Calculated properties

MS2 predicts that ferroelectric Sn2P2S6 has a V/N of 23.8 Å³ per atom. Measurements on it find a volume of 22.86 Å³/atom (diffraction).
PBE0 gives monoclinic Cu2SnS3 a formation energy per atom of -0.45 eV/atom. In experiments on it, the formation enthalpy is -263.8 kJ/mol (powder, measured enthalpy of 2CuS + SnS reaction).